Calculated properties

## CeRuSn (space group C2/m, #12)
linear response in PBEsol results
electron-phonon coupling λ: 0.21

## MgPH (space group C2)
HSE06 results
theoretical least direct gap: 3.34 eV

## TiGaAl2 (space group I4/mmm, #139)
r2SCAN+rVV10 results
density: 4.59 g/cm³
energy above competing phases: -1 meV/atom
cohesive energy: 4.31 eV/atom
states at Fermi level: 0.36 per eV per atom

## Au3TaTe4 (space group P-43m, #215), temperature: 300
r2SCAN results
lattice thermal conductivity in its best direction at 300 K by the Boltzmann equation in r2SCAN: 1.70 W/(m K)
mean lattice thermal conductivity with one isotope of each element at 300 K by the Boltzmann equation in r2SCAN: 1.70 W/(m K)
share of the heat-carrying phonons' scattering that is by four-phonon collisions at 300 K by the Boltzmann equation in r2SCAN: 17 %
free path beyond which half of the heat is carried at 300 K by the Boltzmann equation in r2SCAN: 76.4 nm

## cubic perovskite LaCuO3
r2SCAN results
density: 7.34 g/cm³
cohesive energy: 5.52 eV/atom

## Mn4AlB4 (space group Immm)
r2SCAN results
magnetic moment: 0.00 μB per atom

## NaReO3 (space group Pm-3m, #221)
PBEsol results
spin polarisation of the current, negative for the minority spin: 0.0 %

## AuGa8 (space group R-3m, #166)
r2SCAN, for the best-conducting or the mean polarisation results
energy of the lowest plasmon for the best-conducting or the mean polarisation: 14.34 eV

## Rb2BiSbTe4 (space group P2/m), start: r²SCAN
GW (G0W0 from r2SCAN) results
theoretical band gap: 1.42 eV

## NaCuZn3Te4 (space group P63mc)
HSE06+D3 results
theoretical band gap with spin-orbit coupling: 1.79 eV
energy above competing phases: 68 meV/atom

## CrSeI (space group P4_2/mmc, #131)
r2SCAN results
largest atomic moment: 2.99 μB
magnetisation: 0.44 T
lead of parallel spins over the best other order: 9 meV per magnetic atom

## KAg2PS4 (space group I-42m, #121), gap: HSE06, wavelength: 589, thickness: 500
r2SCAN results
theoretical Kane energy of the transition across the least direct gap: 0.00 eV

## Na3BaHg2 (space group P6/mmm, #191)
r2SCAN results
share of sunlight that a flat surface absorbs: 26 %
plasmonic quality −ε1/ε2 at 555 nm: 0.90
reflectance at 555 nm: 67 %
transmittance of daylight through a film 10 nm thick: 46 %
contrast of the reflectance between polarisations at 555 nm: 26 points
ratio of the second-greatest to the greatest of the three principal plasma energies: 1

## NiHfSe2 (space group P3m1, #156)
r2SCAN+rVV10 results
formation energy: -1.03 eV per atom

## FrTaB2O6 (space group Pmn2_1, #31)
r2SCAN results
remark: without LO-TO splitting
highest zone-center phonon: 1525 cm⁻¹

## TaNbO5 (space group Cc, #9)
r2SCAN+D4 results
magnetic moment: 0.00 μB per atom

## PtAg3 (space group Pm-3m, #221)
r2SCAN results
density: 12.95 g/cm³
energy above competing phases: 27 meV/atom
cohesive energy: 3.59 eV/atom
states at Fermi level: 0.30 per eV per atom

## Al2CF2 (space group P-3m1, #164)
r2SCAN+D4 results
volume: 13.0 Å³ per atom

## K2HfO3 (space group Cmcm, #63)
r2SCAN results
volume: 17.7 Å³ per atom

## K2Nb2WO9 (space group P3m1)
HSE06 results
theoretical least direct gap: 3.72 eV
theoretical band gap with spin-orbit coupling: 3.44 eV

## Ca2MnZnSb2F2 (space group P-4m2)
r2SCAN, averaged at 300 K results
mean hole mass: 0.30 mₑ

## LiTlCl4 (space group I-4, #82)
r2SCAN results
electronic permittivity: 3.14

## Zr2Sb (space group I4/mmm, #139)
linear response in PBEsol results
electron-phonon coupling λ: 0.55

## Sr4NiAu (space group Pmc21), wavelength: 633, thickness: 10
PBEsol, for the best-conducting or the mean polarisation results
energy of the lowest plasmon for the best-conducting or the mean polarisation: 4.37 eV

## LiIrS2 (space group R-3m, #166)
r2SCAN+rVV10 results
density: 6.89 g/cm³
cohesive energy: 4.66 eV/atom

## ThTe4 (space group P4/mcc, #124)
r2SCAN, for the best-conducting or the mean polarisation results
photon energy at which transitions between bands give an ε2 of 1 for the best-conducting or the mean polarisation: 1.06 eV

## BaS (barium sulfide) (space group P6_3/mmc, #194)
r2SCAN results
volume: 33.0 Å³ per atom
measured: BaS (Fm-3m): volume 32.58 Å³/atom (diffraction)

## Mg2TiO4 (magnesium orthotitanate) (space group Cmmm, #65)
r2SCAN results
formation energy: -3.08 eV per atom
measured: Mg2TiO4 (Fd-3m): formation enthalpy -2164 kJ/mol (298 K)

## 2H-molybdenum sulfide selenide (space group P6_3mc, #186)
a calculation of masses (PBEsol's bands fitted to HSE06's, with spin-orbit coupling) results
assured density-of-states mass of the electrons in HSE06: 1.94 mₑ

## NaZn4As3 (space group R-3m, #166)
r2SCAN results
formation energy: -0.36 eV per atom

## spinel CdRh2O4
HSE06 results
theoretical least direct gap: 2.75 eV

## Ac2NbO4N (space group Pnma, #62)
DD-r2SCANH with spin-orbit coupling results
theoretical band gap: 4.26 eV